DFT results

| Formula | Symmetry | Functional | Volume [Å³/atom] | observed |
|---|---|---|---|---|
| CoMnNi2 | I4/mmm | r²SCAN | 11.4 | - |
| ordered VTe1.5Se0.5 | Pm | r2SCAN+rVV10 | 24.4 | - |
| Au3CrTi4 | P4/mmm | r²SCAN | 16.3 | - |
| Cd2KSb3Sr2 | Pnma | r2SCAN+rVV10 | 31.4 | - |
| Ca3HfN8Nb3 | R-3m | r²SCAN | 12.9 | - |
| Sr2ZnGa | P21/m | r²SCAN | 31.1 | - |
| CoO6WZn2 | R3 | r2SCAN+U | 10.7 | - |
| AgCsPRb | P21/m | r2SCAN+rVV10 | 32.1 | - |
| Al2Y3Zn4 | C2/m | r²SCAN | 20.4 | - |
| Ba3Sb2Se7 | C2/c | r2SCAN+rVV10 | 32.1 | - |
| Sc4Co2RhGa | R-3m | r²SCAN | 16.8 | - |
| In5Mg3 | I4/mmm | r²SCAN | 23.5 | - |
| O6P4S | P21/c | r2SCAN+rVV10 | 15.9 | - |
| B4Ca2Co2Ir3 | Fmmm | r²SCAN | 12.8 | - |
| SrCu4As3 | P4/mmm | r²SCAN | 17.3 | - |
| Sc2IrPt | P4/mmm | r²SCAN | 17.1 | - |
| U2Cu2As3O | P4/nmm | r²SCAN | 17.5 | - |
| BaMg9Pt2 | I41/amd | r²SCAN | 22.3 | - |
| NaSrPS4 | P21/m | r2SCAN+rVV10 | 24.1 | - |
| Ag4F10Pu | I4/m | r²SCAN | 14.1 | - |
| La2MgO6Ru | R-3 | r²SCAN | 12.2 | - |
| AgSe3SnY | Cmcm | r²SCAN | 24.9 | - |
| ClLuO3Ra2 | P4/nmm | r²SCAN | 21.0 | - |
| Pd5Pt4Zn | Pmmm | r²SCAN | 14.9 | - |
| Sc10As3Se3 | P-62m | r²SCAN | 19.3 | - |
| CrB-type CoY | Cmcm | r²SCAN | 20.9 | - |
| Ba6AgAu3 | P21/m | r²SCAN | 42.4 | - |
| Cr2K2Se6U | C2/m | r2SCAN+rVV10 | 26.7 | - |
| Rh7Si6Zr4 | Im-3m | r²SCAN | 15.3 | - |
| BeBr5RbSn | C2/c | r2SCAN+rVV10 | 33.2 | - |
| rock-salt ClLi | - | r²SCAN | 16.7 | volume = 17.00 Å³/atom (diffraction) |
| SrPt4Ge12 | Im-3 | r²SCAN | 19.2 | - |